Calculated properties

ZnAl4As4Se (space group R3m), (11-20) surface, 4.0 Å film
functional: r2SCAN
electron affinity χ: 3.52 eV

orthorhombic Ca2 Mg1 O3 (space group Immm), (001) facet, film thickness 4.9 Å
functional: HSE06
electron affinity χ: 1.31 eV

monoclinic ordered NaCl0.8Br0.2 (space group C2/m), (110) facet, film thickness 7.6 Å
functional: r2SCAN
electron affinity χ: 1.64 eV

tetragonal Ba4 Br1 Sb1 Te2 (space group I4/mmm), (100) facet, film thickness 3.4 Å
functional: HSE06
electron affinity χ: 1.99 eV

trigonal Ag2 Cl6 Hf1 (space group P-31m), 2D sheet, 1-layer-thick film
functional: LDA
electron affinity χ: 4.70 eV

Cu3O2F2 (space group P21/c), (010) surface, 12.0 Å film
functional: MS-B86bl
electron affinity χ: 4.92 eV

rhombohedral Ge1 S1 (space group R3m), (11-20) facet, film thickness 9.4 Å
functional: HSE06@PBE
electron affinity χ: 3.83 eV
experimental value: Ge1 S1 (Pnma): electron affinity 4.11 eV (photoemission ionisation energy minus band gap)

orthorhombic Bi1 Ca2 Na3 O6 (space group Fddd), (001) facet, film thickness 10.0 Å
functional: r2SCAN
electron affinity χ: 2.25 eV

clinopyroxene CaZnGe2O6, (001) facet, film thickness 7.9 Å
functional: HSE06
electron affinity χ: 3.10 eV

In2Ga2STe3 (space group R3m), (11-20) surface, 6.2 Å film
functional: HISS
electron affinity χ: 4.22 eV

ordered Cd0.5Hg0.5Te, Zn-for-Hg substitution in a sheet, substitution level 1/8
functional: AM05
remark: doubtful
electron affinity χ: 3.47 eV

orthorhombic Au2 S4 Sn1 Sr1 (space group I222), (100) facet, film thickness 16.2 Å
functional: r2SCAN
electron affinity χ: 4.33 eV

orthorhombic Be1 Cs1 F3 (space group P212121), (100) facet, film thickness 9.6 Å
functional: sX-LDA
electron affinity χ: 0.85 eV

trigonal Ga1 H1 P1 Rb1 (space group P3m1), (11-20) facet, film thickness 3.9 Å
functional: HISS
electron affinity χ: 1.13 eV

orthorhombic Ca1 O2 (space group Pna21), (100) facet, film thickness 10.5 Å
functional: PBEsol+D3(BJ)
electron affinity χ: 1.05 eV

rhombohedral Hf2 Ni1 Pt1 Si2 (space group R3m), (11-20) facet, film thickness 8.3 Å
functional: r2SCAN+rVV10
electron affinity χ: 3.99 eV